Simulation summary

DFT (LDA) predicts that a 2D sheet of IrPS3Se (C2/m) (2 layers) has an E_vac − E_VBM of 5.8 eV. DFT-PBEsol predicts that molybdenum at the silicon position (Mo_Si) in stannite Cu2HgSiTe4 (I-42m) (1 in 5) has a net spin magnetisation per cell of 1.973 Bohr magnetons and a maximum site-projected spin moment of 1.264 Bohr magnetons. DFT-HSE06 predicts that Sr2Au3Zn4Al (C222) has an average DOS within approximately ±0.4 eV of the Fermi level of 0.382 states/eV per atom. rev-vdW-DF2 predicts that a neutral selenium monovacancy (V_Se) (6-fold site) in Ca2Al2Se5 (P-3m1) (36-atom cell, from the pure elements) has a ΔE_f of 4.4 eV. DFT-r2SCAN predicts that germanium at the manganese position (Ge_Mn) (5-fold site) in manganese(II) nitride (P4/mmm) (1 in 24) has an average DOS within approximately ±0.4 eV of the Fermi level of 0.314 states/eV per atom, a spin polarisation near the Fermi level of -2.55 %, a net spin magnetisation per cell of 3.308 Bohr magnetons and a maximum site-projected spin moment of 3.813 Bohr magnetons. GAM predicts that Zr6Ti12O (R-3m) has an average DOS within approximately ±0.4 eV of the Fermi level of 1.218 states/eV per atom. HSE12 predicts that the (110) surface of Cu2HgGeSe2Te2 (Fmm2) (6.0 Å film) has an E_vac − E_VBM of 5.8 eV. DFT-PBEsol gives the (001) surface of Zr2RhAu6 (C2/m) (6.2 Å film) a γ_surf of 1.8 J m-2. DFT-HSE06 predicts that the (001) surface of BaTeS3 (Pnma) (11.0 Å film) has a calculated lowest direct bandgap of 2.967 eV. DFT-PBEsol predicts that Ga2Al3PSb4 (C2) (remark: doubtful: it relaxed to a cell whose proportions differ from the given one's by over 8%) has a mean atomic volume of 27 A^3/atom. PBEsol+DMFT gives L12 VPd3 a largest persistent d-electron local moment in the paramagnet of 1.631 Bohr magnetons and a largest instantaneous d-electron local moment of 2.384 Bohr magnetons. DFT (LDA) predicts that the (311) surface of silicon (9.8 Å film, hydrogen-capped) has an EA of 3.9 eV. DFT-r2SCAN predicts that the (100) surface of TiNi2Al5 (I4/mmm) (9.8 Å film) has an average DOS within approximately ±0.2 eV of the Fermi level of 0.438 states/eV per atom. vdW-DF-cx predicts that boron at the nitrogen position (B_N) (site 4 of 4) in Ta3Nb4N7 (I4/mmm) (14.3% B) has an average DOS within approximately ±0.4 eV of the Fermi level of 0.397 states/eV per atom. DFT-r2SCAN predicts that oxygen at the fluorine position (O_F) in AgTlGeF6 (P312) (16.7% O) has a calculated widest band gap in the vicinity of the Fermi level of 2.901 eV and a calculated gap between the highest occupied and lowest unoccupied levels of 0.812 eV. r2SCAN+rVV10 predicts that the (100) surface of CoVO4 (C2/m) (16.6 Å film) has an E_vac − E_VBM of 8.2 eV. DFT-r2SCAN predicts that the (10-10) surface of GdLa2O3 (P-3m1) (6.1 Å film) has a γ_surf of 1.1 J m-2. rSCAN gives W3P2N (P-62c) an average DOS within approximately ±0.4 eV of the Fermi level of 0.469 states/eV per atom. r2SCAN+SOC gives Y2Se2Te (Immm) a calculated lowest direct bandgap of 2.104 eV. r2SCAN+D3(BJ) gives the (110) surface of CsKAgSb (Ama2) (10.2 Å film) an EA of 1.2 eV. DFT-HSE06 gives a (100)-oriented slab of Pd5Au7 (about 13 Å thick ({10-12} on the underlying hexagonal axes), with Ag for the outermost Au) an average DOS within approximately ±0.2 eV of the Fermi level of 0.293 states/eV per atom. DFT-PBEsol predicts that Zr4Fe2As3 (Amm2) has a ΔH_f of -0.8 eV/atom. DFT-PBEsol predicts that Ta2Ni3Zn (P63/mmc) (remark: without LO-TO splitting) has a maximum zone-center phonon frequency (no LO-TO splitting) of 388 cm⁻¹. DFT-HSE06 gives Cd4S2TeSe (I-4) a bulk elastic modulus of 52 GPa. DFT-PBEsol predicts that zinc at the aluminum position (Zn_Al) in manganese aluminum (Pm-3m) (1 in 16) (remark: doubtful) has a net spin magnetisation per cell of 30.24 Bohr magnetons. r2SCAN+rVV10 gives the (001) surface of FePTe (P21/c) (13.7 Å film) a calculated bandgap energy of 0.0 eV. DFT-PBEsol predicts that the (10-10) surface of Ni2AuCuSn4 (P-3m1) (7.0 Å film) has a γ_surf of 1.1 J m-2. r2SCAN+D3(BJ) gives a neutral antimony antisite on the phosphorus site (Sb_P) in Sc6AsP2Sb3 (C2/m) (36-atom cell, from the pure elements) (remark: doubtful: it includes the strain energy of another functional's geometry) a ΔE_f of 1.3 eV. MS-B86bl gives the (001) surface of V2Pd3 (Cmcm) (6.5 Å film) an average DOS within approximately ±0.2 eV of the Fermi level of 0.889 states/eV per atom, a spin polarisation near the Fermi level of 22.54 % and a maximum site-projected spin moment of 2.192 Bohr magnetons. r2SCAN+D3(BJ) gives arsenic at the germanium position (As_Ge) in La2GeBr2 (P-3m1) (1 in 7) an a of 4.397 Å, a c-axis lattice parameter of 9.908 Å, a ⟨d_NN⟩ (dopant site, 6-fold coordination) of 3.077 Å and a change in cell volume per atom of -0.683 %. When LiYF4 (I41/a) is measured, the volume is 11.93 Å³/atom (diffraction). WC gives scheelite yttrium lithium fluoride a mean atomic volume of 12 A^3/atom. DFT-r2SCAN gives the (010) surface of BaAuSbSe3 (P21/m) (8.1 Å film) a mean nearest-neighbour distance of 2.634 Å, a z_max − z_min of the slab's atomic positions of 7.418 Å and a minimum interatomic distance of 2.425 Å.